PtNiSi (space group P6<sub>3</sub>/mmc, #194) by rSCAN (remark: doubtful: it includes the strain energy of another functional's geometry) → E<sub>f</sub> -0.41 eV per atom
Pb2Ge2Se3Te3 (space group Cm), +1.5% biaxial strain in the (001) plane by DFT-LDA → volume per atom 26.4 A^3/atom
MgFe<sub>6</sub>Ga<sub>6</sub> (space group P6/mmm, #191) by MACE-MPA-0 (machine-learned potential) (remark: without LO-TO splitting) → highest-frequency Γ mode without LO–TO splitting 276 cm-1
beta-diplatinum silicide, -1.2% biaxial strain in the (0001) plane by PW91 → volume per atom 14.9 A^3/atom [measured: unstrained Pt2Si (I4/mmm): volume = 15.49 Å³/atom (diffraction)]
BaMnPbBi (space group Imm2) by GGA-PBEsol → density of states N(E) averaged over approximately E<sub>F</sub> ± 0.2 eV 0.635 states/eV per atom, spin polarization around the Fermi energy 1.00 %, maximum spin magnetic moment on a single atom 3.941 μ_B
SnSi<sub>2</sub>O<sub>6</sub> (space group C2, #5), -3% uniaxial strain along [100] by PET-MAD-S 1.6 (machine-learned potential) (remark: without LO-TO splitting) → highest-frequency Γ mode without LO–TO splitting 1070 cm-1
KNaFeF<sub>4</sub> (space group I4mm, #107), -2% uniaxial strain along [001] by GGA-PBEsol → volume per atom 14.6 A^3/atom
InGaPAs (space group P3m1, #156), +1.5% uniaxial strain along [0001] by HSE06@PBE → calculated band gap E<sub>g</sub> 0.93 eV
Li6PBi (space group P-6m2) by LDA (VWN) → calculated band gap E<sub>g</sub> 0.21 eV
zirconium germanate (ZrGeO<sub>4</sub>) (space group I-4m2, #119), +4.5% biaxial strain in the (110) plane, other dimensions held by DFT-LDA (remark: without LO-TO splitting) → highest-frequency Γ mode without LO–TO splitting 650 cm-1 [measured: unstrained ZrGeO4 (I41/a): highest zone-centre phonon = 802 cm⁻¹ (powder, Raman spectroscopy)]
PtTe (space group Fm-3m, #225) by GGA-PBEsol (remark: doubtful: it includes the strain energy of another functional's geometry) → structural energy difference relative to the R-3m form 168.8 meV per atom
PdTaNbS<sub>6</sub>, 2D slab, +1% biaxial strain in its plane by GGA-PBEsol → density of states N(E) averaged over approximately E<sub>F</sub> ± 0.2 eV 0.167 states/eV per atom, ΔE vs. the undeformed cell 1.976 meV per atom, mean in-plane stress (σ<sub>xx</sub> + σ<sub>yy</sub>)/2 (negative in compression) 1.086 N/m
Ti<sub>3</sub>SnS<sub>8</sub> (space group P-4m2, #115) by PET-OMat-S (machine-learned potential) → volume per atom 19.7 A^3/atom
Ca2TaZrO6 (space group P4/mmm), at 2.5 GPa by DFT-LDA → calculated band gap E<sub>g</sub> 0.00 eV
Cr<sub>2</sub>HfTiN<sub>4</sub> (space group P2/m, #10), +1.2% shear strain between [100] and [010] by GGA-PBE → average nearest-neighbor distance 2.108 Å, d<sub>min</sub>(Hf–first shell) 2.181 Å, maximum first-shell Hf–neighbour separation r<sub>max</sub> 2.193 Å
Cu3In2AlO6 (space group C2/m), +2% biaxial strain in the (001) plane by GGA-PBEsol → effective mass of electrons 0.49 m₀
TiO2 (space group P63/mmc) by GGA-PBE (remark: doubtful) → hole conductivity effective mass (directional harmonic mean) 1.456 m₀ [measured: TiO2 (anatase, I41/amd): hole mass = 0.8 m_e]
HfSnSe4, sheet by HSE03 (remark: doubtful: the step to a band edge, which was taken from another method's bands, may not hold here) → calculated band gap E<sub>g</sub> 0.00 eV
MoAsI (space group Pnma, #62), at 6 GPa by PBE+D3(BJ) → maximum first-shell Mo–neighbour separation r<sub>max</sub> 2.874 Å, volumetric change -7.911 %
WMnB<sub>8</sub> (space group P2/m, #10), on the lattice of CrMnB8 by GGA-PBE → calculated band gap E<sub>g</sub> 0.00 eV
Bi<sub>2</sub>Te<sub>2</sub>Se (space group R3m, #160) by PET-OMat-S+D3(BJ) (machine-learned potential) → volume per atom 32.0 A^3/atom
Ag<sub>3</sub>Pd<sub>3</sub>Sn<sub>2</sub> (space group Pm, #6), on the lattice of Ag3Cu3Sn2 by r2SCAN meta-GGA → density of states N(E) averaged over approximately E<sub>F</sub> ± 0.2 eV 0.313 states/eV per atom
Pb<sub>6</sub>SnSe<sub>7</sub> (space group I4/mmm, #139), +2% uniaxial strain along [001] by GGA-PBE → calculated smallest direct gap 0.200 eV
platinum dioxide (PtO<sub>2</sub>) (space group Fm-3m, #225) by r2SCAN meta-GGA → average nearest-neighbor distance 2.170 Å, length of lattice vector a 5.012 Å, closest interatomic contact involving platinum 2.170 Å